First-principles data

Crystal  Space group  System  Method  Remark  Result  measured
Bi  Pnma  -  MS1  doubtful  average volume per atom 34 Å3/atom  Bi (R-3m): volume 35.07 Å³/atom (78 K, diffraction)
TiMo2NiSi4  Pm  -  DFT (PBEsol)  -  average volume per atom 13 Å3/atom  -
SnTe2  P-6m2  -  r2SCAN-L  doubtful  electronic DOS in a window of about ±0.4 eV centered on the Fermi energy 0.552 states/eV per atom  -
Ti3Mo5  Imm2  -  BEEF-vdW  -  electronic DOS in a window of about ±0.2 eV centered on the Fermi energy 1.182 states/eV per atom  -
W6Cu7  R-3m  +3% [1-100] uniaxial strain, lateral dimensions fixed  hybrid DFT (HSE06)  -  electronic DOS in a window of about ±0.4 eV centered on the Fermi energy 0.465 states/eV per atom  -
In5B2N5P2  R3m  -  r2SCAN-L  -  calculated band gap 0.0 eV  -
Ti2RuNi2Ga5  P4/mmm  -  PET-OMat-S (machine-learned potential)  without LO-TO splitting  highest-frequency Γ mode without LO–TO splitting 247 1/cm  -
rhombohedral Ba2BiTaO6  -  -2.4% axial strain in the [11-20] direction  HSE06@PBE  doubtful: the cells may differ in a second way, such as a distortion that only some of them made, so their differences needn't come from the stated change  calculated band gap 3.5 eV  Ba2BiTaO6 (R-3): band gap 3.2 eV (film, 40 nm, optical absorption)
SnNi5  P-62m  -  DFT (PBEsol)  -  lowest zone-center optical phonon frequency (negative if imaginary) 129.2 1/cm  -
Cd2MnPN4  Fmm2  -  HISS  -  largest local magnetic moment (spin contribution) 3.643 Bohr magnetons  -
C2H6Br2SSe  P2_1/c  0.5 GPa  r2SCAN+D3(BJ)  -  average volume per atom 14 Å3/atom  C2H6Br2SSe (P21/c) at ambient pressure: volume 14.88 Å³/atom (100 K, diffraction)
FeGe2SeTe2  Immm  -  DFT (r2SCAN)  not the ground state  ρ_calc 6.271 g/cm3; mean nearest-neighbour distance 2.777 Å; lattice constant a 4.025 Å; b 5.812 Å; unit-cell parameter c 12.12 Å; average distance from the Fe site to its 6 nearest neighbors 2.826 Å  -
stannite Cu2CdSnTe4  -  +2% axial strain in the [110] direction  CHGNet 0.3.0 (machine-learned potential)  -  strain energy per atom 0.342 meV atom⁻¹; σ (uniaxial, tension positive) 0.206 GPa  -
brownmillerite Sr2Fe2O5  Pbcm  +1.6% axial strain in the [010] direction  hybrid DFT (HSE06)  -  largest local magnetic moment (spin contribution) 4.161 Bohr magnetons  unstrained Sr2Fe2O5 (Pnma): ordered moment 4.5 μB (for Fe, 77 K)
NaSbTe2  Amm2  P1 ordering, 50% unlike pairs  DFT-LDA  -  me* 0.15 m₀  -
NaFeP  P4/nmm  at 1.5 GPa  r2SCAN-L  -  electronic DOS in a window of about ±0.2 eV centered on the Fermi energy 0.410 states/eV per atom  -
ZnSe  P6_3mc  -0.8% axial strain in the [11-20] direction  Stillinger-Weber (force field)  -  strain energy per atom 0.327 meV atom⁻¹; σ (uniaxial, tension positive) -0.544 GPa  -
AsAl2CNO  R-3m  -  MACE-MPA-0+D3(BJ) (machine-learned potential)  -  lowest zone-center optical phonon frequency (negative if imaginary) -74.08 1/cm  -
C2H3AuClN  P2_1/m  -  r2SCAN+D3(BJ)  -  lattice constant a 3.915 Å; b 6.127 Å; unit-cell parameter c 9.045 Å; ρ_calc 4.191 g/cm3; mean nearest-neighbour distance 1.360 Å; lattice parameter β (conventional cell) 92.68 °  -
W2CrMn  Fm-3m  on the lattice of Nb2CrMn  DFT (PBEsol)  -  electronic DOS in a window of about ±0.2 eV centered on the Fermi energy 0.902 states/eV per atom; mean magnitude of the group velocity on the Fermi surface 3.047 10⁵ m/s; spin polarisation in the vicinity of the Fermi level 12.23 %; G_Hill 102.8 GPa; Hill Young's modulus EH 268.4 GPa; single-crystal elastic constant C11 383.0 GPa  -
Cu7PtAu  Imm2  +2.4% (100) biaxial strain  DFT (PBEsol)  -  average volume per atom 13 Å3/atom  -
Al2GeS  I-42d  4 GPa  hybrid DFT (HSE06)  -  average volume per atom 21 Å3/atom  -
LaCoIn5  P4/mmm  -  hybrid DFT (HSE06)  -  calculated band gap 0.0 eV  -
Cs3AuGe4  Pmmn  -  LAK  -  calculated direct gap Eg,dir 1.240 eV  -